Pt1 Ta8 (#69)
functional: r²SCAN
density of states N(E) averaged over approximately E_F ± 0.4 eV: 0.843 states/eV per atom

hexagonal BaBr₂
functional: r²SCAN
average volume per atom: 34.2 Å^3/atom
experiment: BaBr2 (Pnma): volume 33.90 Å³/atom (diffraction)